Calculated properties

CuPN2 (I-42d)
functional: r2SCAN
a: 4.460 angstrom
c: 7.671 angstrom
density ρ: 5.334 g/cm³
average nearest-neighbor distance: 1.757 angstrom
experiment: a = 4.503, c = 7.616 Å (powder X-ray diffraction)

W2TiS2Se4 (No. 156), -2.4% uniaxial deformation along [11-20]
functional: mTASK
density of states within about 0.2 eV of the Fermi energy: 0.189 states/eV per atom

Zr2WRu3Si3 (No. 38), -1.5% equibiaxial strain in (001)
functional: PBEsol
mean atomic volume: 14.7 Å^3/atom

WRu8 (No. 139)
functional: PET-OMat-S (machine-learned potential)
lowest ω_opt(Γ) (< 0 if imaginary): 114.7 cm^-1

AgAl2S4 (No. 111), +0.5% equibiaxial strain in (001)
functional: HISS
theoretical E_gap: 0.00 eV

B5Al3PSb7 (No. 25)
functional: PET-OMAD-S (machine-learned potential)
ΔHf: 0.26 eV per atom

ZrSnS2Se2 (No. 164)
functional: r²SCAN+D3(BJ)
mean atomic volume: 24.3 Å^3/atom

HfMoN2 (No. 187)
functional: PBEsol
mean atomic volume: 10.8 Å^3/atom